DFT results

With r2SCAN+rVV10, we obtain for tetragonal TiBeK$_{2}$O$_{4}$ in I$\bar{4}$ a calculated E$_{gap}$ of 5.0 eV.
Calculations on the (10$\bar{1}$2) face of hexagonal Sn$_{3}$Th$_{2}$Y$_{3}$ in P6$_{3}$/mcm with r²SCAN yield a surface energy σ of 1.0 J/m2.
Calculations on calcium ferrite-type Al$_{2}$MgO$_{4}$ in Pnma with HSEsol yield a magnetic moment of 0.0 μ_B/atom.
With r²SCAN, we obtain for rhombohedral Pd$_{6}$Sr$_{2}$Si in R$\bar{3}$m a G-modulus of 31 GPa and a tensile modulus of 84 GPa.
Calculations on interstitial O in NbGa2 in Pnma with r²SCAN (remark: in a cell of 24 atoms) yield an E$_{bind}$ (single O interstitial) of 1.19 eV and a relaxation volume Ω$_{rel}$ of an interstitial oxygen atom of 10.3 Å3.
With r²SCAN, we obtain for tetragonal GaPt in P4/mmm an E$_{form}$ of -0.5 eV/atom. As measured, GaPt (P213) has a formation enthalpy of -114.6 kJ/mol (298 K, direct synthesis calorimetry).
With r2SCAN+U, we obtain for the (103) surface of Ni4PtO6 in Fddd a surface energy σ of 1.2 J/m2.
With r2SCAN+rVV10, we obtain for orthorhombic Ac$_{3}$P$_{2}$S in Immm a B$_{0}$ of 75 GPa.